La3Na3S3Te2Se [Cm, No. 8] was studied in BEEF-vdW, where its directional harmonic mean hole mass ⟨1/mh*⟩⁻¹ equals 0.946 m_e.
Within DFT-HSE06, La2SeSCl2 [Pmn21, No. 31] is found to have an electron band mass of 0.62 m_e.
Within AM05, LaCd4Ba [F-43m, No. 216] is found to have a calculated electronic band gap of 0.00 eV.
Within DFT-PBEsol, ordered In0.2Ga0.4Al0.4P [I-4m2, No. 119] is found to have a bulk modulus K of 82 GPa.
Within DFT-HSE06, Al2Sc6CN [Fm-3m, No. 225] (uniaxially strained by +2.4% along [111]) is found to have a density of states N(E) averaged over approximately EF ± 0.2 eV of 0.266 states/eV per atom.
Within r²SCAN-L, Ta2TiAl9 [Fmmm] is found to have an atomic volume of 15.5 Å³/atom.
When InKS2 (C2/c) is measured, the volume is 27.91 Å³/atom (diffraction). InKS2 [R3m, No. 160] was studied in SCAN, where its atomic volume equals 23.9 Å³/atom.
dimolybdenum nitride [P-31m, No. 162] was studied in DFT-PBEsol, where its room-temperature resistivity equals 47.3 μΩ·cm.
ordered Hg0.2Zn0.8S0.2Te0.8 [R3m, No. 160] (uniaxially strained by +0.5% along [1-100]) was studied in r²SCAN50+SOC, where its calculated electronic band gap equals 2.67 eV.
Within DFT-HSE06, PbSnNi6 [Cmmm, No. 65] is found to have a longitudinal sound velocity vl (polycrystalline) of 4.741 km/s, a transverse sound velocity vt of the polycrystalline aggregate of 2.260 km/s and a ΘD (elastic) of 322.9 K.
BaSiCl5F [I4mm, No. 107] was studied in DFT-PBEsol, where its atomic volume equals 31.6 Å³/atom.
Within r²SCAN+SOC, Pt5Ag [Cmmm] (on the lattice of Pt5Cu) is found to have a density of states N(E) averaged over approximately EF ± 0.2 eV of 0.993 states/eV per atom.
Nb3B4 [Immm] (+3% shear strain between [010] and [001]) was studied in HISS, where its density of states N(E) averaged over approximately EF ± 0.2 eV equals 0.237 states/eV per atom, its E_strain equals 7.685 meV/atom and its shearing stress (τ) equals 8.073 GPa.
Within AM05, La3AlO [Pm-3m] is found to have an atomic volume of 24.6 Å³/atom.
Within r²SCAN+D3(BJ), ordered In0.25Ga0.75Sb0.5As0.5 [Amm2, No. 38] is found to have a calculated electronic band gap of 0.00 eV.
SnCd3S4 [P4/mmm, No. 123] (cell parameters taken from Pb3SnS4) was studied in DFT-PBEsol, where its density of states N(E) averaged over approximately EF ± 0.2 eV equals 0.119 states/eV per atom.